formula; symmetry; experiment; theory; result
Sc2HfN2; R-3m; -; LDA; lowest ω_opt(Γ) (< 0 if imaginary) 168.5 cm-1
3R-zinc thioindate; -; volume = 22.65 Å³/atom (diffraction); vdW-DF-cx; V/N 23 A^3/atom